Simulation summary

PBEsol run on tetragonal La2Mn2O3Se2 (#139), -2% uniaxial strain parallel to [100] finished: V/N = 17 Å^3/atom
RPBE run on B32 LiIn finished: V/N = 21 Å^3/atom; vs measured: volume 19.53 Å³/atom (diffraction)
LDA run on pyrargyrite Ag3SbS3 (R3c), +1.2% biaxial strain in the (0001) plane finished: lattice parameter along the a axis = 10.57 angstrom, c = 8.897 angstrom, volumetric mass density = 6.273 g/cm³, mean NN distance = 2.406 angstrom, smallest first-neighbour distance of silver = 2.389 angstrom, maximum first-shell bond length around silver = 2.632 angstrom; vs measured: unstrained Ag3SbS3 (pyrargyrite, R3c): a = 11.052, c = 8.718 Å, density 5.76 g/cm³ (natural mineral, specific gravity)
PBE+D3(BJ) run on hexagonal WMoP2Cl2 (#187) finished: V/N = 17 Å^3/atom
LDA run on orthorhombic ZrTi2Zn2Sn2 intermetallic (#69), under biaxial strain of -3% in the (010) plane finished: V/N = 17 Å^3/atom
LAK run on cubic ordered AlSb0.5As0.5 (#216) (remark: doubtful: it includes the strain energy of another functional's geometry) finished: E_f = -0.4 eV atom⁻¹
PBEsol+D3(BJ) run on orthorhombic Si2GeO6 (#21) finished: calculated band-gap energy = 4.6 eV
PBEsol run on hexagonal In2CO (#187) finished: mean density of states in a window of roughly ±0.2 eV centred on E_F = 0.120 states/eV per atom, Hill shear modulus = 42.30 GPa, Hill Young's modulus E_H = 113.6 GPa, elastic constant C11 = 164.8 GPa, elastic constant C12 = 122.3 GPa, elastic constant C13 = 74.88 GPa
PBEsol run on monoclinic ordered Hf0.4Zr0.6O2 (#12), under +3% shear between [001] and [010] (remark: doubtful) finished: hole effective mass m_h* harmonically averaged over directions = 0.705 m_0
r2SCAN run on wurtzite BP (P63mc) finished: elastic constant C33 = 477.8 GPa, elastic constant C44 = 143.9 GPa, isotropic Poisson ratio (VRH) = 0.119, Vickers hardness predicted by an empirical model = 26.27 GPa, v_L (polycrystal) = 11.64 km s⁻¹, v_t (polycrystal) = 7.657 km s⁻¹; vs measured: BP (F-43m): Poisson's ratio 0.19; BP (cubic, F-43m): Knoop hardness 3200 kgf/mm² (298 K)
r2SCAN run on Pb3HfNb2O9 (Cmmm) finished: E_f = -2.4 eV atom⁻¹
MACE-MPA-0 (machine-learned potential) run on Cu2S (Pn-3m) finished: V/N = 20 Å^3/atom; vs measured: Cu2S (P43212): volume 15.02 Å³/atom (diffraction)
r2SCAN run on hexagonal ReSTe (#186) finished: mean density of states in a window of roughly ±0.2 eV centred on E_F = 0.743 states/eV per atom
revPBE run on trigonal MgSiNSb (#156), -1% uniaxial strain parallel to [0001] (remark: without LO-TO splitting) finished: ω_max(Γ) = 830 cm-1
PBEsol run on tetragonal MnFe4Pt2Ni3 intermetallic (#99) finished: mean density of states in a window of roughly ±0.2 eV centred on E_F = 0.828 states/eV per atom, spin polarization P close to the Fermi level = -45.82 %, maximum local spin moment = 3.275 Bohr magnetons
r2SCAN+rVV10 run on monoclinic Ge2OF2 (#12), under biaxial strain of -1% in the (001) plane finished: strain energy = 0.760 meV atom⁻¹, ⟨σ_∥⟩ (tension positive) = -0.356 GPa
SevenNet-0 (machine-learned potential) run on GeSi5 (Pmma), at 1.5 GPa (remark: without LO-TO splitting) finished: ω_max(Γ) = 408 cm-1
PBE run on Cd2MgMoO6 (I4/m) (remark: without LO-TO splitting) finished: ω_max(Γ) = 807 cm-1
MACE-MPA-0 (machine-learned potential) run on Ga3P2As (Cm), Cm order finished: E_f = -0.4 eV atom⁻¹
PBE run on tetragonal hafnium iron tin antimonide (HfFe2SnSb) (#107) (remark: not the ground state) finished: volumetric mass density = 9.172 g/cm³, mean NN distance = 2.688 angstrom, lattice parameter along the a axis = 3.519 angstrom, c = 15.52 angstrom, average nearest-neighbor distance at the 9-coordinate Sn site = 3.003 angstrom
PET-OMAD-S (machine-learned potential) run on NaYBi6 (P4/mmm) finished: V/N = 29 Å^3/atom
r2SCAN+rVV10 run on trigonal ordered Cd0.5Mg0.5S (#156) finished: V/N = 24 Å^3/atom
PET-OMat-S (machine-learned potential) run on monoclinic Ca2SiN2Cl2 (#12), at a pressure of 2 GPa finished: V/N = 19 Å^3/atom
MACE-MPA-0 (machine-learned potential) run on rhombohedral GeTiO3 (#148) finished: V/N = 15 Å^3/atom